Computed values

Fe7Pt8Ni (Cmmm) (at 8 GPa) was studied in GGA-PBEsol, where its a equals 10.64 Å, its b lattice parameter equals 14.62 Å, its lattice parameter c equals 2.657 Å, its density ρ equals 16.16 g/cc, its mean nearest-neighbour (NN) spacing equals 2.618 Å and its shortest Pt nearest-neighbour distance equals 2.615 Å.
When Ta2O5 (Pmmm) is measured, the volume is 12.73 Å³/atom (diffraction). Ta2O5 (I4/mmm) was studied in GGA-PBE, where its volume per atom equals 18.8 Å^3/atom.
Cr4ZrMo3N8 (Cm, monoclinic) (-1.2% [010] uniaxial strain) was studied in GGA-PBEsol, where its a equals 22.11 Å, its b lattice parameter equals 2.768 Å, its lattice parameter c equals 4.870 Å, its density ρ equals 7.980 g/cc, its mean nearest-neighbour (NN) spacing equals 2.043 Å and its shortest Zr nearest-neighbour distance equals 2.185 Å.
cubic perovskite BaRuO3 (Pm-3m) (+2% uniaxial strain along [111], other dimensions held) was studied in GGA-PBEsol, where its spin polarization ratio near the Fermi energy equals 3.77 % and its axial stress under uniaxial loading (tensile positive) equals 5.539 GPa.
Within DFT-LDA, ZrSiO4 (Cmmm, orthorhombic) is found to have a computed smallest direct gap of 1.328 eV.
Within PW91, La4Se3S2O2 (Amm2, orthorhombic) is found to have a hole effective mass (harmonic mean over directions) of 1.281 mₑ.
Ba2ZnN2 (I4/mmm, tetragonal) ((100) biaxial strain, ε = -2%) was studied in GGA-PBEsol, where its strain-induced change in total energy equals 7.070 meV atom⁻¹ and its mean in-plane stress σ∥ (positive = tensile) equals -2.537 GPa.
Within PBE+D3(BJ), In4Ga4SSe7 (Pm) (+2.4% uniaxial strain along [010], other dimensions held) is found to have a strain-induced change in total energy of 3.245 meV atom⁻¹ and an axial stress under uniaxial loading (tensile positive) of 1.668 GPa.
Within GGA-PBE, HfZr3C2N2 (Cm, monoclinic) (+1.5% equibiaxial strain in (100), other strain components zero) is found to have a density of states within about 0.2 eV of the Fermi energy of 0.267 states/eV per atom, a strain-induced change in total energy of 9.765 meV atom⁻¹ and a mean in-plane stress σ∥ (positive = tensile) of 8.254 GPa.
Within GGA-PBEsol, PdPtBr4 (Pc) is found to have an elastic-constant Debye temperature TD of 114.2 K.
Within PET-OMAD-S (machine-learned potential), YScGa2N4 (Cm, monoclinic) is found to have a lowest optical phonon frequency at Γ (imaginary shown as negative) of -194.5 cm^-1.
Within HSE, a sheet of Bi2Te3 is found to have a VBM depth below vacuum of 5.80 eV.
Experimentally, unstrained Mn3O4 (body-centred tetragonal, I41/amd) has a saturation moment per atom of 0.264 μB (0 K). Within HSE, Mn3O4 (I41/amd, tetragonal) ((100) biaxial strain, ε = +1%) (remark: not the ground state) is found to have a total magnetic moment per atom of 1.86 μ_B/atom.
Experimentally, Ba2TiZrO6 (alloy, Pm-3m) has a band gap of 3.3 eV (diffuse reflectance). Ba2TiZrO6 (P4/mmm, tetragonal) was studied in PBEsol+U, where its computed E_gap equals 2.47 eV.
Si7C (P-43m) was studied in PET-MAD-S 1.6 (machine-learned potential), where its Hill shear modulus equals 66.85 GPa, its Hill-averaged Young's modulus equals 165.8 GPa, its single-crystal elastic constant C11 equals 171.2 GPa, its single-crystal elastic constant C12 equals 73.55 GPa, its single-crystal elastic constant C44 equals 82.49 GPa and its VRH Poisson's ratio equals 0.240.
Ag2Sb (P4/nmm, tetragonal) was studied in PET-OMat-S (machine-learned potential), where its volume per atom equals 21.5 Å^3/atom.
Experimentally, Rb2NbCl6 (Fm-3m) has a = 10.074 Å (300 K, powder X-ray diffraction). Within GGA-PBEsol, Rb2NbCl6 (Fm-3m) is found to have a density ρ of 3.230 g/cc, a mean nearest-neighbour (NN) spacing of 2.647 Å, an a of 9.933 Å and an average of the 6 shortest interatomic distances from the Nb site of 2.400 Å.
Measurements on NiF2 (P42/mnm) find a volume of 11.11 Å³/atom (diffraction). rutile NiF2 was studied in WC, where its volume per atom equals 10.9 Å^3/atom.
Within GGA-PBE, a nanosheet of HfWS2Se2 (remark: doubtful: it includes the strain energy of another functional's geometry) is found to have a formation energy of -0.86 eV atom⁻¹.
Fe7Co5Ni2 (P2/m, monoclinic) (uniaxially strained by +2% along [001], zero transverse strain) was studied in GGA-PBEsol, where its mean nearest-neighbour (NN) spacing equals 2.422 Å, its shortest Ni nearest-neighbour distance equals 2.418 Å and its distance from Ni to its farthest first-shell neighbor equals 2.785 Å.
Within SevenNet-0+D3(BJ) (machine-learned potential), LaLuO3 (R-3c, rhombohedral) is found to have a formation energy of -3.65 eV atom⁻¹.
Experimentally, unstrained LaAlGe (I41md) has a volume of 23.23 Å³/atom (diffraction). LaAlGe (I41md, tetragonal) (+0.75% [110] uniaxial strain) was studied in PET-OMat-S (machine-learned potential), where its volume per atom equals 23.8 Å^3/atom.
Within PET-OMat-S (machine-learned potential), LuSmTe2 (R-3m) (remark: without LO-TO splitting) is found to have a top zone-centre optical mode of 148 cm^-1.
In the lab, Cu (Fm-3m) shows a Young's modulus of 120 GPa (fcc), a C11 of 168.3 GPa (single crystal, 298 K) and a C44 of 75.3 GPa (fcc). Within GGA-PBEsol, Cu (Fm-3m) is found to have a density of states within about 0.2 eV of the Fermi energy of 0.285 states/eV per atom, a mean magnitude of the group velocity on the Fermi surface of 11.34 10⁵ m/s, a Hill-averaged Young's modulus of 168.9 GPa, a single-crystal elastic constant C11 of 216.2 GPa and a single-crystal elastic constant C44 of 101.9 GPa.
In experiments on MnBi (low-temperature phase, NiAs type, P63/mmc), the band gap is 0 eV (metallic, no gap). Within GGA-PBEsol, MnBi (P63/mmc, hexagonal) (spin polarization neglected) is found to have a computed E_gap of 0.00 eV.
CdHfP2 (R3m, rhombohedral) (external pressure of 1 GPa) was studied in MACE-MPA-0 (machine-learned potential) (remark: doubtful: it relaxed to a cell whose proportions differ from the given one's by over 8%), where its volume per atom equals 25.7 Å^3/atom.
Mg6S2Se3Te (P3m1, trigonal) was studied in PET-OMAD-S+D3(BJ) (machine-learned potential), where its volume per atom equals 25.1 Å^3/atom.
Within PET-OMat-S (machine-learned potential), Fe2NCl (P3m1, trigonal) is found to have a bulk modulus K of 69 GPa.
Within r²SCAN, PbSb2O6-type SrSb2O6 (P-31m) (remark: without LO-TO splitting) is found to have a top zone-centre optical mode of 666 cm^-1.
Ag2Ga (P-62m, hexagonal) was studied in GGA-PBE (remark: doubtful: it includes the strain energy of another functional's geometry), where its formation energy equals -0.04 eV atom⁻¹.
Within CHGNet 0.3.0 (machine-learned potential), ZrSi2O6 (C222, orthorhombic) is found to have a volume per atom of 17.6 Å^3/atom.
Sr2TiIrO6 (I4/m, tetragonal) was studied in r²SCAN, where its density of states within about 0.2 eV of the Fermi energy equals 0.449 states/eV per atom.